DFT results

* dicobalt boride (Co₂B) [I4/mcm, No. 140]: PBEsol density of states N(E) averaged over approximately E_F ± 0.2 eV 1.047 states/eV per atom, spin polarisation near the Fermi level -49.25 %, largest atomic spin magnetic moment 0.950 μB; vs experiment: ordered moment 0.764 μB (for Co, saturation magnetization)
* WTa [Cmm2, No. 35]: HLE17 density of states N(E) averaged over approximately E_F ± 0.2 eV 0.747 states/eV per atom
* Ir₂Ti₃Si₃ [P6̄2m, No. 189], fixed Ti₃Ir₂Ge₃ cell: r²SCAN density of states N(E) averaged over approximately E_F ± 0.2 eV 0.696 states/eV per atom
* TaPt5 [C2/m], +3% biaxial strain in the (001) plane: r2SCAN+SOC density of states N(E) averaged over approximately E_F ± 0.2 eV 0.612 states/eV per atom, E(ε) − E(0) 28.73 meV atom⁻¹, average in-plane stress (σ_xx + σ_yy)/2 (tensile > 0) 9.535 GPa